First-principles data

formula	space group	theory	result	observed
ordered Mg0.5Zn0.5Mn	Fm-3m, no. 225	r2SCAN meta-GGA	magnetization M 0.00 μB per atom	-
Mo4Ir5Ge	C2/m	r2SCAN meta-GGA	computed bandgap 0.00 eV	-
InAlNbTe5	P-1, no. 2	r2SCAN+rVV10	E_f -0.46 eV/atom	-
cubic SrRuO3	Pm-3m	r2SCAN meta-GGA	V/N 12.2 Å³/atom	SrRuO3 (Pnma): volume 12.08 Å³/atom (diffraction)